Computed values

Compound & Space group & Case & expt. & Theory & Remark & Result \\
\hline
Ba$_{2}$Y$_{2}$Ag$_{2}$SeS$_{5}$ & Cm & on the lattice of Ba2La2Ag2SeS5 & - & hybrid DFT (HSE06) & - & calculated band-gap energy 2.18 eV \\
LiGaSe$_{2}$ & I$\bar{4}$2d & - & LiGaSe2 (Pna21): volume 22.98 Å³/atom (diffraction) & DFT (PBEsol) & - & volume 23.0 A^3/atom \\
hcp Al & P6$_{3}$/mmc & - & - & vdW-DF2 & - & DOS near E$_{F}$ (about ±0.2 eV) 0.425 states/eV per atom; mean Fermi speed 15.37 10⁵ m/s \\
AlLa & Pm$\bar{3}$m & - & - & AM05 & - & volume 26.8 A^3/atom \\
Pd$_{2}$InGa & P4/mmm & - & - & DFT (PBEsol) & without LO-TO splitting & highest Γ-point phonon frequency 179 1/cm \\
HfTaNi4Si4 & Cmmm & at 5 GPa & - & hybrid DFT (HSE06) & - & volume 12.7 A^3/atom \\
BaSrGa$_{4}$O$_{8}$ & P$\bar{3}$1m & - & - & DFT (r2SCAN) & - & volume 14.6 A^3/atom \\
TaNi$_{5}$ & P$\bar{6}$2m & -3% uniaxial strain along [0001] & - & DFT (r2SCAN) & - & mean transverse normal strain 0.957 % \\
NaLuBi$_{2}$O$_{6}$ & R3 & - & - & r2SCAN+D3(BJ)-ATM & doubtful & low-frequency dielectric constant 21.0 \\
Sc$_{3}$SiN & P4/mbm & - & - & MACE-MPA-0 (machine-learned potential) & - & volume 16.1 A^3/atom \\
AgAuCl$_{4}$ & C2/c & +1% biaxial strain in the (001) plane & unstrained AgAuCl4 (C2/c): volume 24.88 Å³/atom (diffraction) & rVV10 & - & volume 24.6 A^3/atom \\
YVO4 & I41/amd & - & band gap 3.8 eV (zircon, single crystal, optical absorption and reflectance) & DD-r2SCANH & - & calculated smallest direct gap 5.564 eV \\
CaLa$_{2}$Se$_{3}$ & P$\bar{3}$m1 & on the lattice of BaLa2Se3 & - & WC & - & calculated band-gap energy 0.00 eV \\
TiTaNi$_{2}$Al$_{4}$ & Pmm2 & - & - & PET-OMat-S (machine-learned potential) & without LO-TO splitting & highest Γ-point phonon frequency 378 1/cm \\
hexagonal ZnTe & P6$_{3}$mc & - & - & PBEsol+D3(BJ) & - & wavenumber of the lowest-lying optical phonon at the Brillouin zone centre (negative if imaginary) 31.27 1/cm \\
wurtz-stannite AgCd$_{2}$GaSe$_{4}$ & - & - & - & r2SCAN+D4 & - & volume 26.5 A^3/atom \\
CuGa5Te8 & P-42m & - & - & DFT (r2SCAN) & - & heat of formation -0.38 eV/atom \\
MgCd2HgS2Se2 & Pm & - & - & DFT (r2SCAN) & - & heat of formation -0.84 eV/atom \\
Zr$_{2}$SeS & Imma & - & - & DFT (PBEsol) & - & volume 18.5 A^3/atom \\
Sr3SSe2 & Immm & - & - & TM & - & directionally averaged hole effective mass (harmonic mean) 0.483 m0 \\
VMo$_{5}$ & Cmmm & - & - & DFT (r2SCAN) & - & a-axis length 4.414 angstrom; b 9.362 angstrom; length of lattice vector c 4.418 angstrom; ρ 9.653 g/cm^3; ⟨d$_{NN}$⟩ 2.699 angstrom \\
Li$_{3}$Au$_{4}$Zn & P4/mmm & - & - & DFT (LDA) & - & DOS near E$_{F}$ (about ±0.2 eV) 0.267 states/eV per atom \\
V4Fe & I4/m & at 6 GPa & - & DFT (PBEsol) & - & volume 11.9 A^3/atom \\
KGeSb & P3m1 & - & - & DFT (PBEsol) & - & elastic stiffness coefficient c$_{44}$ 15.68 GPa; Voigt-Reuss-Hill Poisson ratio ν$_{VRH}$ 0.257; longitudinal wave velocity of the polycrystalline aggregate 3.495 km/s; transverse sound velocity v$_{t}$ of the polycrystalline aggregate 1.998 km/s; Debye temperature Θ$_{D}$ from the average sound velocity 210.6 K \\
GaGe & Cm & - & - & DFT (r2SCAN) & - & ρ 5.634 g/cm^3; ⟨d$_{NN}$⟩ 2.473 angstrom; a-axis length 7.931 angstrom; b 3.043 angstrom; length of lattice vector c 7.973 angstrom; β (conventional cell) 119.3 ° \\
FeMg$_{2}$ & Cmcm & - & - & DFT (LDA) & doubtful: it includes the strain energy of another functional's geometry & heat of formation 0.27 eV/atom \\
TaAgCu$_{2}$ & Fm$\bar{3}$m & - & - & hybrid DFT (HSE06) & doubtful: it includes the strain energy of another functional's geometry & heat of formation 0.28 eV/atom \\
Cu$_{2}$ZnSiS$_{4}$ & Pmn2$_{1}$ & at 5 GPa & Cu2ZnSiS4 (wurtz-stannite, Pmn21) at ambient pressure: smallest direct gap 3.39 eV (single crystal, E perpendicular to c, extrapolated to 0 K, piezoreflectance) & DFT (PBEsol) & - & calculated smallest direct gap 1.594 eV \\
LaCoNiP2 & I-4m2 & +1% biaxial strain in the (001) plane & - & PET-OMat-S (machine-learned potential) & without LO-TO splitting & highest Γ-point phonon frequency 327 1/cm \\
ScGaN$_{2}$ & P2/m & -1.2% biaxial strain in the (100) plane & - & DFT (PBEsol) & - & energy relative to the unstrained structure 4.261 meV atom⁻¹; direction-averaged in-plane stress σ$_{ip}$ (positive for tension) -5.614 GPa \\
GeSi$_{3}$ & Pmn2$_{1}$ & - & - & DFT (LDA) & - & volume 20.1 A^3/atom \\
CaZn4Se5 & I-4m2 & - & - & TPSSh & - & calculated smallest direct gap 2.208 eV \\